DFT results

formula	space group	system	method	remark	result	measured
CoNiPd	P3m1, trigonal	-	GGA-PBEsol	-	calculated band-gap energy 0.0 eV	-
α-GeTe	R3m	-	PET-OMat-S (machine-learned potential)	without LO-TO splitting	ω_max(Γ) 147 cm⁻¹	highest zone-centre phonon = 122 cm⁻¹ (rhombohedral, A1 mode, Raman)
STeW	R3m, rhombohedral	-	PET-OMat-S (machine-learned potential)	doubtful: it includes the strain energy of another functional's geometry	formation enthalpy -0.4 eV per atom	-
La2O6PbZr	R32, rhombohedral	-	MACE-MPA-0 (machine-learned potential)	without LO-TO splitting	ω_max(Γ) 681 cm⁻¹	-
K4SbTaO6	P3	-1.5% uniaxial strain along [0001]	SevenNet-l3i5+D3(BJ) (machine-learned potential)	-	lowest optical phonon frequency at Γ (imaginary shown as negative) 69.15 cm⁻¹	-
Al3As2BP2	P3m1, trigonal	-	LDA	-	average electron effective mass 0.16 m_0	-
ZrTa3Si8	Cm	-	SevenNet-l3i5 (machine-learned potential)	-	lowest optical phonon frequency at Γ (imaginary shown as negative) 52.52 cm⁻¹	-
AsPb4	I4/mmm, tetragonal	-	GGA-PBEsol	-	volume per atom 28 Å³ per atom	-
MoS4W	Cm, monoclinic	-1.2% biaxial strain in the (100) plane	PBE+D3(BJ)	-	mh* (harmonic average over directions) 0.725 m_0; E(ε) − E(0) 4.872 meV atom⁻¹; mean in-plane normal stress in the tension-positive convention -3.657 GPa	-
B1 SbY	-	-	PBE+SOC	-	volume per atom 30 Å³ per atom	volume = 29.28 Å³/atom (diffraction)
FeH6MgSr	F-43m, cubic	-	GGA-PBEsol	-	average electron effective mass 0.87 m_0	-
Li2MgSb	P4/mmm	-	PBE+D3(BJ)	-	electronic DOS in a window of about ±0.2 eV centered on the Fermi energy 0.207 states/eV per atom; ⟨vF⟩ 8.241 10⁵ m/s	-
Al3Pt	P4/mmm, tetragonal	-	PET-OMat-S (machine-learned potential)	-	lowest optical phonon frequency at Γ (imaginary shown as negative) 72.85 cm⁻¹	-
Ag2Au	P-3m1, trigonal	-	LDA	-	lowest optical phonon frequency at Γ (imaginary shown as negative) 59.87 cm⁻¹	-
CoNi3SiGe3	Pm	-	MACE-MPA-0 (machine-learned potential)	without LO-TO splitting	ω_max(Γ) 338 cm⁻¹	-
SrGe2O5	P-1	-	r²SCAN	doubtful	mh* (harmonic average over directions) 2.788 m_0	-
CN2V6	P312, trigonal	-	SevenNet-0 (machine-learned potential)	-	volume per atom 11 Å³ per atom	-
CuS4Y2	I4/mmm, tetragonal	-	GGA-PBE	doubtful: it includes the strain energy of another functional's geometry	formation enthalpy -1.3 eV per atom	-
IrPtSi4	R-3m, rhombohedral	at 2 GPa	SevenNet-0 (machine-learned potential)	-	volume per atom 16 Å³ per atom	-
GaAl2BP4	Pm	-2% biaxial strain in the (001) plane	HSE06@PBE	-	calculated lowest direct bandgap 1.698 eV	-
CdZnSSe	Pmm2	+1.6% biaxial strain in the (001) plane	GLLB-SC	-	mh* (harmonic average over directions) 0.323 m_0	-
cinnabar-phase CdTe	-	-3% biaxial strain in the (10-10) plane	GGA-PBE	-	cell length c 10.12 Å; crystal density 6.428 g/cc; average nearest-neighbor distance 2.844 Å; d_min(Te–first shell) 2.834 Å; distance from Te to its farthest first-shell neighbor 2.876 Å; εzz (z normal to the (10-10) plane) 3.188 %	unstrained CdTe (F-43m): density = 5.86 g/cm³ (300 K)
GeO6SnZn2	R3, rhombohedral	-	GGA-PBEsol	-	calculated lowest direct bandgap 1.966 eV	-
HfSe6TaV	P3m1, trigonal	-	optB88-vdW	doubtful: it includes the strain energy of another functional's geometry	formation enthalpy -0.9 eV per atom	-
Ge3Si	P-4m2, tetragonal	+2% uniaxial strain along [001], other dimensions held	PET-OMat-S (machine-learned potential)	without LO-TO splitting	ω_max(Γ) 376 cm⁻¹	-
CNb2Si	P4/mmm, tetragonal	-	r²SCAN	-	Debye temperature from elastic constants 579.4 K	-
In2N8Sc5Y	R3m, rhombohedral	-	r²SCAN	-	formation enthalpy -1.6 eV per atom	-
Ge5Se2Te3	R-3m, rhombohedral	at 0.5 GPa	TPSS	-	calculated band-gap energy 0.3 eV	-
MgTe3Zn2	P3m1, trigonal	-0.8% biaxial strain in the (11-20) plane	PET-OMat-S (machine-learned potential)	-	volume per atom 31 Å³ per atom	-
Al3GaO6	R3, rhombohedral	-	GGA-PBEsol	-	volume per atom 9 Å³ per atom	-
Nb2SSe3	-	two-dimensional (2D) nanosheet	r²SCAN	doubtful	work function φ 5.9 eV	-
OPtTe	P3m1, trigonal	-	GGA-PBEsol	doubtful: it includes the strain energy of another functional's geometry	formation enthalpy -0.2 eV per atom	-